Simulation summary

| Crystal | Symmetry | Case | Theory | Atomic volume [Å3/atom] | experiment |
|---|---|---|---|---|---|
| ordered GeSe₀.₂₅Te₀.₇₅ | C2/m | external pressure of 4 GPa | DFT-LDA | 22.9 | - |
| CuIn₄AuSn₄ | C2 | under biaxial strain of -0.75% in the (001) plane | DFT (PBEsol) | 23.4 | - |
| CuAu-type In₀.₅Ga₀.₅As | - | - | vdW-DF2 | 29.4 | - |
| In4Al2As5Sb | Cm | +2% biaxial strain in the (100) plane | DFT (PBEsol) | 27.9 | - |
| Cd₂FeNi₃O₈ | R3̄m | - | PBE+U | 11.8 | - |
| potassium tetrafluoroargentate(II) | I4/mmm | under biaxial strain of +0.75% in the (110) plane | PET-MAD-S 1.6 (machine-learned potential) | 17.6 | unstrained K2AgF4 (Cmce): volume 17.95 Å³/atom (200 K, diffraction) |
| wurtzite boron monophosphide | - | - | GFN1-xTB (tight binding) | 12.0 | BP (F-43m): volume 11.77 Å³/atom (diffraction) |
| AuCu₂Sn | F4̄3m | - | rVV10 | 17.2 | - |
| In3Al2As5 | R3m | - | DFT (PBEsol) | 26.0 | - |
| Sc₄CuAgAl₂ | P4/mmm | - | MACE-MPA-0 (machine-learned potential) | 19.4 | - |
| TaWMo₂P₄ | Pmm2 | - | PET-OMat-S (machine-learned potential) | 14.9 | - |
| Dy₂Fe₁₅Co₂C | C2/m | - | DFT (PBE) | 12.9 | - |
| wurtzite GaP | P63mc | - | DFT-LDA | 19.6 | GaP (F-43m): volume 20.24 Å³/atom (diffraction) |
| rhombohedral elemental antimony | - | - | PET-MAD-S 1.6 (machine-learned potential) | 31.7 | volume 30.20 Å³/atom (diffraction) |
| Lu2MnIn8 | P4/mmm | - | DFT (PBE) | 23.9 | - |
| cuprous selenide | Pn3̄m | - | DFT (PBE) | 24.2 | Cu2Se (F-43m): volume 16.60 Å³/atom (diffraction) |
| PtPdNi2Si4 | Pm | - | RPBE | 14.1 | - |
| IrSnO4 | Cmmm | +2% biaxial strain in the (100) plane | DFT (PBE) | 12.3 | - |
| MgSn₂ZnO₄ | P4mm | - | rVV10 | 15.5 | - |
| Co₃NiSi₈ | C2/m | under biaxial strain of -1.5% in the (100) plane | DFT (r2SCAN) | 12.3 | - |
| Pt2Cu3Al5 | P4/mmm | - | PET-OMat-S (machine-learned potential) | 14.0 | - |
| ordered Hf₀.₂₅Zr₀.₇₅S₂ | P4̄m2 | - | MACE-MPA-0 (machine-learned potential) | 20.9 | - |
| VPtNi | Imm2 | +2% [100] uniaxial strain | DFT (PBE) | 13.3 | - |
| Ba2LiScO4 | P4/mmm | -0.5% biaxial strain in the (001) plane | DFT (PBEsol) | 16.8 | - |